Calculated properties

With DFT-r2SCAN, we obtain for NaNb3O8 in C2/c a mean clamped-ion dielectric constant of 4.978 and a directionally averaged long-wavelength refractive index of 2.231.
Calculations on KHBrI in Pm with DFT (LDA) yield a static dielectric constant κ of 6.
Calculations on 1T-TiTe<sub>2</sub> (at the lattice parameters of TaTe<sub>2</sub>) with DFT (LDA) yield a computed band gap E<sub>g</sub> of 0.0 eV. Experimentally, unstrained TiTe2 (P-3m1) has a band gap of 0 eV (metallic, no gap).
Calculations on Ag4Cl3Br in I-42m (-0.75% uniaxial strain along [001]) with DFT-r2SCAN yield an average transverse strain of 0.357 %.
Calculations on LiCsSeO<sub>4</sub> in F-43m with DFT-PBEsol (remark: without LO-TO splitting) yield a maximum zone-center phonon frequency (no LO-TO splitting) of 886 cm⁻¹.
With PBEsol on HSE06 bands+SOC, we obtain for Al<sub>2</sub>GaN<sub>3</sub> in P-3m1 a basal-plane hole mobility at room temperature of 33.30 cm² V⁻¹ s⁻¹, a hole mobility parallel to c at room temperature of 30.96 cm² V⁻¹ s⁻¹, a μ<sub>p</sub> (∥ stress, 300 K) of 33.30 cm² V⁻¹ s⁻¹ and an average μ<sub>h</sub> normal to the stress axis at room temperature of 32.13 cm² V⁻¹ s⁻¹.
With MACE-MPA-0 (machine-learned potential), we obtain for ordered CuGa<sub>0.25</sub>Al<sub>0.75</sub> in P4/mmm a minimum optical phonon frequency ω<sub>min</sub> at the Γ point (imaginary modes negative) of -86.37 cm⁻¹.
Calculations on CrFeB2 in Amm2 with PBEsol+SOC yield a N(E) within ~0.2 eV of E<sub>F</sub> of 0.674 states/eV per atom, a largest on-site spin moment of 1.619 Bohr magnetons and a largest single-atom μ<sub>orb</sub> (magnitude) of 0.023 Bohr magnetons.
With DFT-PBEsol, we obtain for Y<sub>2</sub>CSe in P6<sub>3</sub>/mmc an incompressibility of 105 GPa.
Calculations on GaCu<sub>2</sub>BTe<sub>4</sub> in I-4 (uniaxial [100] strain of +0.5%) with DFT-r2SCAN yield a volume of 24 A^3/atom.
Calculations on ordered MgZn<sub>0.25</sub>Cd<sub>0.75</sub>Al in P-43m with r2SCAN+SOC yield a volume of 22 A^3/atom.
Calculations on Sc<sub>2</sub>CaO<sub>4</sub> in P2<sub>1</sub>/m with MACE-MPA-0 (machine-learned potential) yield a volume of 13 A^3/atom. As measured, Sc2CaO4 (Pnma) has a volume of 11.80 Å³/atom (diffraction).
With DFT-PBEsol, we obtain for Ga<sub>2</sub>Al<sub>3</sub>CoNb<sub>3</sub> in P-62m a v<sub>t</sub> (polycrystal) of 3.272 km/s and a θ<sub>D</sub> from the mean sound velocity of 440.2 K.
Calculations on Co<sub>2</sub>RuFeZr<sub>2</sub>Sc<sub>2</sub> in I4mm with HISS yield an incompressibility of 156 GPa.
Calculations on NbSn<sub>2</sub>S<sub>3</sub>Se<sub>3</sub> in P3m1 (at 2 GPa) with optB88-vdW yield a volume of 23 A^3/atom.
Calculations on InLa<sub>2</sub>Te in Cmcm with r2SCAN+D4 yield a volume of 34 A^3/atom.
With MVS, we obtain for AuBaO<sub>2</sub> in P6<sub>3</sub>/mmc a N(E) within ~0.2 eV of E<sub>F</sub> of 1.571 states/eV per atom.
With DFT-r2SCAN, we obtain for VZrSi in P4/nmm (at the lattice parameters of NbVSi) a ⟨d<sub>NN</sub>⟩ of 2.528 angstrom and a Zr-site bond length averaged over the 5 nearest neighbours of 2.654 angstrom.
With DFT-PBEsol, we obtain for Zr2VN in Immm an intrinsic resistivity at 300 K of 47 μΩ cm.
Calculations on Ta6AgSn in Pm-3 with MS-PBEl yield a volume of 18 A^3/atom.
With DFT-r2SCAN, we obtain for AlPd<sub>5</sub> in C2/m a crystallographic density D<sub>x</sub> of 10.57 g/cm³, a ⟨d<sub>NN</sub>⟩ of 2.721 angstrom, a unit-cell edge length a of 4.734 angstrom, a cell length b of 8.316 angstrom, a c of 4.706 angstrom and a cell angle beta (conventional cell) of 108.6 deg.
Calculations on ScCuBe<sub>2</sub>Te<sub>4</sub> in I-42m with DFT-HSE06 yield a computed band gap E<sub>g</sub> of 2.0 eV.
With DFT-PBEsol, we obtain for ZrNbSi2O7 in C2 (remark: doubtful: a missing or small moment may come from starting with too little spin, or none) a formation enthalpy of -2.7 eV/atom.
Calculations on CuZr<sub>2</sub>Sb<sub>3</sub> in P-4m2 with DFT-r2SCAN yield a formation enthalpy of -0.5 eV/atom.